Within r2SCAN+D3(BJ), rhombohedral OTl<sub>2</sub> (No. 166) is found to have a volume of 22.9 Å³/atom. Experimentally, it has a volume of 22.51 Å³/atom (diffraction). Within DFT-PBE, Zn3BN3 (P4/mmm) is found to have a lattice constant a of 3.067 Å, a lattice constant c of 7.992 Å, a density of 5.498 g/cm³, a mean distance to the nearest neighbour of 1.761 Å and a mean distance from Zn to its nearest neighbour of 2.079 Å.